compound; space group; case; method; remark; result; measured
CaV2O6; C2/m; -; GGA-PBEsol; -; E_f -2.66 eV atom⁻¹; formation enthalpy -2329.3 kJ/mol (single crystal, 298 K)
BN; F-43m; -1.2% uniaxial strain along [001]; r²SCAN; -; "lowest zone-centre optic mode frequency (negative when imaginary) 1047 cm-1; lattice thermal conductivity (κxx + κyy + κzz)/3 at room temperature 875.7 W/m·K; lattice thermal conductivity perpendicular to the c axis at room temperature 883.0 W/m·K; κL,c(300 K) 861.2 W/m·K; directionally averaged lattice thermal conductivity at room temperature without isotope scattering 1965 W/m·K"; "unstrained BN (cubic, F-43m): thermal conductivity 6 W/(cm K) (300 K), thermal conductivity 748 W/(m K) (300 K); unstrained BN (zincblende, F-43m): thermal conductivity 7.4 W/(cm K)"
WAl3; P4/mmm; -; RPA@r2SCAN; -; E_f 0.04 eV atom⁻¹; -
SrCaSc2As2O2; #6; -; rVV10; -; E_f -2.19 eV atom⁻¹; -
lucabindiite (KAs4O6Cl); -; -; DD-RSH-CAM; -; calculated min. direct gap 6.118 eV; -
Sc2CuAgSe4; #8; pressurized to 3 GPa; r²SCAN; -; lowest zone-centre optic mode frequency (negative when imaginary) 57.63 cm-1; -
carborundum; #187; -0.5% axial strain in the [11-20] direction; r2SCAN+rVV10; -; calculated band gap 2.09 eV; unstrained SiC (phase not stated): band gap 3.0 eV (indirect, at low temperature)
BaSrHf2O6; #146; -; GGA-PBEsol; -; static dielectric constant κ 13.9; -
L12 TiAl3; Pm-3m; -; GGA-PBEsol; -; "νH 0.230; longitudinal sound speed in the polycrystalline material 7.783 km s⁻¹; polycrystalline transverse sound velocity 4.612 km s⁻¹; Debye temperature from elastic constants 611.3 K"; TiAl3 (I4/mmm): Poisson's ratio 0.196 (ultrasonic pulse echo), Debye temperature 681 K (single crystal, 295 K, from elastic constants, ultrasonic velocities)
Gd3ScO; #221; +2.4% (001) biaxial strain; r²SCAN; not the ground state; lowest zone-centre optic mode frequency (negative when imaginary) 81.40 cm-1; -
Si2MoVN4; #156; -; PBEsol+DMFT; -; calculated band gap 0.00 eV; -
TiMnTe4; P-3m1; +1.5% shear strain between [11-20] and [0001]; r2SCAN+rVV10; -; lowest zone-centre optic mode frequency (negative when imaginary) 20.20 cm-1; -